Q: What does r2SCAN give for SrCu5Zn7 in Imm2?
A: The bare conduction-electron plasma energy E_p is 5.30 eV, the smallest principal Drude plasma energy ħω_p is 5.19 eV, the lowest plasmon energy ħω_pl is 11.74 eV, the −ε_1/ε_2 at 633 nm is 1.3, the solar absorptance α_s (opaque) is 22 % and the luminous transmittance of a 10 nm thick film is 29 %.

Task: estimate the r2SCAN result for Na₃CrPu₂Se₆ in C2/m.
Answer: total magnetic moment per atom 1.1 μ_B/atom

Task: estimate the r2SCAN result for Cs₂KCmF₆ in P-1.
Answer: K quadrupolar coupling constant C_Q (absolute value) 0.301 MHz and max. NQR freq. (K) 0.152 MHz

Task: estimate the r2SCAN result for CoNiSn₂ in P2/m.
Answer: absolute value of the spin moment μ_S at the Co site (SOC included) 0.92 Bohr magnetons

Q: What does r2SCAN give for Mg₈Zn₂In in C2/m?
A: The mean net atomic charge of Mg from Bader analysis is 1.20 e, the mean net atomic charge of Zn from Bader analysis is -3.42 e and the mean net atomic charge of In from Bader analysis is -2.76 e.

Task: estimate the r2SCAN result for La4Rh2Pd in I-42d.
Answer: mean Bader atomic volume of lanthanum 23.9 Å³, mean Bader atomic volume of rhodium 30.2 Å³ and mean Bader atomic volume of palladium 30.1 Å³

Task: estimate the r2SCAN + SOC result for BaMgF4 in Cmc21.
Answer: spin-splitting energy ΔE (VB) 13 meV, valence-band spin-splitting coefficient α 0.10 eV Å and conduction-band spin splitting 0.00 meV

Q: What does r2SCAN give for Zr3PdPt2ZnGa2 in Amm2?
A: The interband part of Im ε(ω) at a photon energy of 0.5 eV is 21, the interband part of Im ε(ω) at a photon energy of 0.75 eV is 25, the interband part of Im ε(ω) at a photon energy of 1 eV is 26, the interband part of Im ε(ω) at a photon energy of 1.25 eV is 23, the interband part of Im ε(ω) at a photon energy of 1.5 eV is 23 and the interband part of Im ε(ω) at a photon energy of 2 eV is 29.

Q: What does r2SCAN+U give for YW₂MoO₈ in P2/c?
A: The max. atomic-sphere spin moment m_s is 1.70 Bohr magnetons and the total energy of the lowest non-AM ordering minus that of the lowest AM ordering is -9.3 meV per magnetic atom.

Task: estimate the r2SCAN result for Ga2AlSn in R-3m.
Answer: real part of the relative permittivity at 633 nm -40 and ε″(633 nm) 26

Q: What does r2SCAN give for Zr₂Co₂Ga in C2/c?
A: The density of states at the Fermi energy is 0.55 per eV per atom.

Q: What does HSE06 give for C₉H₂₁P in P-1?
A: The theoretical bandgap is 5.6 eV.

Q: What does r2SCAN give for Y₅In in P4/mmm?
A: The average interband ε₂ between 800 and 2500 nm is 27.

Q: What does r2SCAN give for SrAgAl₃ in Cmcm?
A: The modulus of rigidity is 20.8 GPa, the modulus of elasticity in tension is 56.3 GPa, the negative ratio of transverse to axial strain is 0.35, the volumetric mass density is 4.22 g/cm³, the incompressibility K is 63.6 GPa and the universal anisotropic index is 14.

Task: estimate the r2SCAN result for Ba₂LaRuO₆ in C2/m.
Answer: atomic volume 16 Å³ per atom
Experimentally, Ba2LaRuO6 (P-1) has a volume of 15.59 Å³/atom (diffraction).

Q: What does r2SCAN+rVV10 give for Ca₅Sb₂ in C2/c?
A: The mean Bader atomic volume of calcium is 23.8 Å³ and the mean Bader atomic volume of antimony is 58.0 Å³.